{"formula": "L12 VPt3", "case": "(111) slab, 6.7 Å film", "xc": "BLYP", "magnetic moment per atom [Bohr magnetons per atom]": 0.27}
{"formula": "BN", "sg": "P-6m2", "case": "freestanding sheet, 2 layers", "xc": "non-SCC DFTB+LJ (tight binding)", "computed direct gap Eg,dir [eV]": 3.947, "experiment": "BN (hexagonal (layered), P63/mmc): smallest direct gap 6.42 eV (film, 300 K, photocurrent excitation spectroscopy)"}
{"formula": "CsMgBr3", "sg": "R-3m", "xc": "PBEsol+D3(BJ)", "computed band gap Eg [eV]": 3.80}
{"formula": "Pd", "case": "slab cut parallel to the (001) plane, about 14 Å thick, with Cu for the outermost Pd", "xc": "DFT-PBE", "remark": "doubtful", "magnetic moment per atom [Bohr magnetons per atom]": 0.17}